First-principles data

V₂O₅ (P4mm, no. 99) | HSE | volume per atom: 14.1 Å³/atom; vs lab value: V2O5 (Pmmn): volume 12.91 Å³/atom (diffraction)
Ba₈Ca₈Mg₇SiP₁₆ (Pm, no. 6) | LAK (remark: the magnetic order is undecided) | net magnetization: 0.02 μB/atom
Li2Ir (P63/mmc) | r²SCAN | E_form: -0.15 eV atom⁻¹
NaCaOF (P4/mmm, no. 123), anion: O | TDDFT on the F centre (PBE0, in an embedded cluster) | TDDFT ⟨E_abs⟩ of the F center: 4.01 eV | lowest F-center absorption energy (TDDFT): 3.37 eV | TD-DFT splitting of the F-centre absorption band: 0.97 eV
Ir₂ZnGe₂ (P-4c2, no. 116) | r²SCAN | E_form: -0.29 eV atom⁻¹
Ca₃N₂ (P-1, no. 2) | PBEsol, for its lowest face | surface formation energy per unit area: 0.18 J/m^2 | electron work function: 2.22 eV
NaLiTe (Pnma) | r²SCAN+rVV10 | calculated density: 3.62 g/cc | energy above the convex hull of competing phases: -25 meV atom⁻¹ | E_coh: 2.92 eV atom⁻¹
BeWH₄CO₄ (P6₃mc, no. 186) | r²SCAN+rVV10 | incompressibility: 94 GPa
CsAu₃S₂ (P-3m1, no. 164) | r²SCAN+rVV10 | net magnetization: 0.00 μB/atom
Ca₅Pt₂ (C2/c, no. 15) | r²SCAN | net magnetization: 0.00 μB/atom
Ba₃NiO₄ (R-3c, no. 167) | r²SCAN (remark: the magnetic order is undecided) | net magnetization: 0.25 μB/atom
Mg2Cd3TeS4 (I-4m2) | r²SCAN+rVV10 | volume per atom: 25.6 Å³/atom
KGdCu₂O₄ (P4/mmm, no. 123) | r²SCAN+U+rVV10 | volume per atom: 13.0 Å³/atom
Pb₂₆SiS₂₇ (R3m, no. 160) | r²SCAN+rVV10 | volume per atom: 26.2 Å³/atom
Sc₅PbB₈Bi (P3m1, no. 156), no spin | r²SCAN+rVV10 | calculated density: 6.01 g/cc | E_coh: 5.89 eV atom⁻¹ | density of states at the Fermi level: 0.455 per eV per atom
La₂In₃Bi₃(112) (Pmmm, no. 47) | RPBE | adsorption energy of atomic nitrogen at the GGA-RPBE level: 0.39 eV
CsSc22C17 (P-1) | r²SCAN | calculated density: 3.52 g/cc | energy above the convex hull of competing phases: 100 meV atom⁻¹ | E_coh: 5.99 eV atom⁻¹ | density of states at the Fermi level: 0.32 per eV per atom
AgMo₂O₇ (P-1, no. 2) | r²SCAN+U | largest site-resolved magnetic moment: 0.46 Bohr magnetons | μ_0M_s: 0.00 T | energy gain of the FM state over the most stable alternative spin configuration: -2 meV per magnetic atom
Pr₂HoTaN₄ (C2/c, no. 15) | GGA-PBEsol | volume per atom: 14.1 Å³/atom
Zr₃₆SiO₃₆ (Cm, no. 8), neutral O vacancy (VO) | GGA-PBEsol | M_tot(with vacancy) − M_tot(pristine): 0.00 Bohr magnetons
SnNbO₃F(110) (Pna2₁, no. 33) | r²SCAN | surface energy per unit area: 0.58 J/m^2
Bi₃Ge₅BPoO₁₈ (P1, no. 1) | r²SCANh | E_form: -1.65 eV atom⁻¹
Ga₃Si₄S₃ (P-3m1, no. 164) | r²SCAN+rVV10 | calculated density: 3.27 g/cc | energy above the convex hull of competing phases: 29 meV atom⁻¹ | E_coh: 4.19 eV atom⁻¹
BaRh₂Bi₂(10-1) (P2₁/m, no. 11) | r²SCAN+rVV10 | E_vac − E_F: 2.96 eV
BaHfTe₃ (Cmcm, no. 63) | r²SCAN | calculated density: 6.85 g/cc | energy above the convex hull of competing phases: 44 meV atom⁻¹ | E_coh: 4.45 eV atom⁻¹ | density of states at the Fermi level: 0.01 per eV per atom
HoAl₃(30-31) (P6₃/mmc, no. 194) | r²SCAN | surface energy per unit area: 1.33 J/m^2
Ru₂AlSi (Fm-3m, no. 225) | r²SCAN | incompressibility: 259 GPa
NiMn4O5 (I4/m) | r²SCAN+U | E_form: -1.81 eV atom⁻¹
Cu6AuO8 (P2/m) | r²SCAN | modulus of rigidity (G): 25 GPa | Young's modulus: 70 GPa
MgCN₂ (R-3m, no. 166) | r²SCAN+rVV10 | modulus of rigidity (G): 27 GPa | Young's modulus: 76 GPa
Y2Te5O13 (P-1) | r²SCAN+rVV10 | calculated density: 5.64 g/cc | energy above the convex hull of competing phases: 5 meV atom⁻¹ | E_coh: 4.83 eV atom⁻¹
Sr2GeN2 (P42/mbc) | r²SCAN | calculated density: 4.91 g/cc | energy above the convex hull of competing phases: -12 meV atom⁻¹ | E_coh: 4.23 eV atom⁻¹